First-principles data

Formula  Space group  System  Theory  Remark  Result  experiment
TiSi2O6  C2, monoclinic  (001) in-plane biaxial strain of -1%  GLLB-SC  doubtful  conduction-band effective mass 9.06 m_e  -
GeSi2O6  C222, orthorhombic  (010) in-plane biaxial strain of +0.8%  HSE06@PBE  -  theoretical direct band gap 6.365 eV  -
CoAg  Pm-3m, cubic  -  PBE  -  average volume per atom 14 Å³/atom  -
CaF2  Fm-3m  +2.25% shear strain between [001] and [110]  revPBE  without LO-TO splitting  highest-frequency Γ mode without LO–TO splitting 294 1/cm  unstrained CaF2 (fluorite, Fm-3m): highest zone-centre phonon 320 cm⁻¹ (Raman spectroscopy)
Sr2OI2  Cmmm, orthorhombic  -  HSE06@PBE  -  theoretical direct band gap 3.638 eV  -
antifluorite potassium telluride  -  +3.6% shear deformation between [001] and [110]  GW (G0W0 from PBE)  -  theoretical direct band gap 3.640 eV  -
Si2P2O  Cmc2_1, orthorhombic  -  PBE+D4  -  average volume per atom 17 Å³/atom  -
La2TiGaO6  R-3, rhombohedral  -  SevenNet-l3i5 (machine-learned potential)  -  average volume per atom 12 Å³/atom  -